Compound & Space group & System & observed & Method & Atomic volume [Å^3/atom] \\
\hline
PbFe$_4$TeO$_9$ & Pmc2$_1$ & - & - & DFT (r2SCAN) & 13.5 \\
ScSi$_3$ & Cmcm & - & - & DFT (r2SCAN) & 17.7 \\
KNaHgGe & P2$_1$/m & - & - & r²SCAN+rVV10 & 28.9 \\
Ni$_8$Pd & I4/mmm & - & - & DFT (r2SCAN) & 11.1 \\
ZnTa2N4 & P63mc & - & - & DFT (r2SCAN) & 11.7 \\
BaAuGaSe3 & Pccn & - & - & DFT (r2SCAN) & 27.9 \\
MnPt$_2$AsF$_3$ & Imma & - & - & r²SCAN+rVV10 & 15.9 \\
Pt$_2$In$_2$Te$_5$ & C2/m & - & - & r²SCAN+rVV10 & 28.6 \\
NaMgScTe$_3$ & R3m & - & - & DFT (r2SCAN) & 30.5 \\
AgAlTi$_2$O$_6$ & C2/m & - & - & DFT (r2SCAN) & 10.9 \\
Ga$_2$SiO$_5$ & P-1 & - & - & DFT (r2SCAN) & 10.0 \\
Cu$_2$Ga & I4/mmm & treated as non-magnetic & - & DFT (r2SCAN) & 12.5 \\
GeSe$_3$ & P1 & - & - & r²SCAN+rVV10 & 27.3 \\
AgCu$_2$SbO$_4$ & P-1 & treated as non-magnetic & - & r²SCAN+rVV10 & 12.8 \\
EuTiCr$_3$As$_5$ & P4/nmm & - & - & DFT (r2SCAN) & 18.7 \\
BeB$_2$C$_2$ & P-3m1 & - & - & DFT (r2SCAN) & 7.9 \\
Co13Ga3 & Amm2 & - & - & DFT (r2SCAN) & 11.3 \\
ordered W$_{0.5}$Mo$_{1.5}$N$_3$ & P2$_1$/m & - & - & DFT (r2SCAN) & 9.5 \\
HfNbSi$_2$ & Pbam & - & - & DFT (r2SCAN) & 16.9 \\
MgF$_2$ & P-62m & - & MgF2 (P42/mnm): volume 10.73 Å³/atom (diffraction) & DFT (r2SCAN) & 9.2 \\
Mg$_3$NiSb & P-3m1 & - & - & r²SCAN+rVV10 & 21.1 \\
ordered InTe$_{0.5}$Se$_{2.5}$ & P1 & - & - & r²SCAN+rVV10 & 29.4 \\
B27 TiSi & - & - & - & DFT-PBEsol & 14.5 \\
Li$_4$CaSeI$_4$ & I4/mmm & - & - & DFT (r2SCAN) & 27.5 \\